{"formula": "rhombohedral chromium diboride", "sg": "No. 166", "xc": "r2SCAN meta-GGA", "calculated E_gap [eV]": 0.00, "lab value": "CrB2 (P6/mmm): band gap = 0 eV (a metal, no gap)"}
{"formula": "MgAuGa", "sg": "P-62m", "xc": "r2SCAN meta-GGA", "E_f [eV/atom]": -0.45}